First-principles data

| compound | symmetry | case | observed | method | volume [Å³ per atom] |
|---|---|---|---|---|---|
| Hg₃ZnS₂Se₂ | I4/mmm, No. 139 | - | - | PET-MAD-S 1.6 (machine-learned potential) | 21.5 |
| ScAgS₂ | R3m, No. 160 | - | - | DFT (PBEsol) | 20.0 |
| Ti₂SiGe | Pmmm, No. 47 | P = 10 GPa | - | DFT (PBEsol) | 13.9 |
| MnSe | I4̄m2, No. 119 | (110) plane strained biaxially by +2% | unstrained MnSe (P63mc): volume 24.70 Å³/atom (diffraction) | DFT-LDA | 21.7 |
| SnReS2Se2 | P3m1 | - | - | PBE+D3(BJ) | 20.9 |
| NbTi3Si4 | Pmmm | -1.5% biaxial strain in the (100) plane | - | DFT (PBE) | 14.7 |
| CaCu2O2 | I41/amd | +2% biaxial strain in the (001) plane | - | PET-OMat-S+D3(BJ) (machine-learned potential) | 13.1 |
| YInGaN3 | Imm2 | - | - | DFT (PBE) | 12.6 |
| Cd4Zn2SeS5 | P3m1 | - | - | MACE-MPA-0+D3(BJ) (machine-learned potential) | 23.8 |
| Ca2SnGeF8 | P4mm | - | - | rVV10 | 14.4 |
| Ca₂CoAg | P4/mmm, No. 123 | - | - | MACE-MPA-0 (machine-learned potential) | 22.9 |
| ZrSiO₄ | I4₁/amd, No. 141 | +1.5% [001] uniaxial strain | unstrained ZrSiO4 (I41/amd): volume 10.86 Å³/atom (diffraction) | DFT (PBEsol) | 11.0 |
| AlB₃N₄ | P3m1, No. 156 | (112̄0) plane strained biaxially by +1% | - | GFN1-xTB (tight binding) | 7.4 |
| rock-salt InP | - | - | InP (F-43m): volume 25.03 Å³/atom (diffraction) | SevenNet-l3i5 (machine-learned potential) | 21.3 |
| In₂BNAs₂ | P3m1, No. 156 | - | - | PET-MAD-S 1.6 (machine-learned potential) | 18.8 |
| Y6ScGaN8 | C2/m | +1.5% uniaxial strain along [010] | - | DFT (PBEsol) | 13.4 |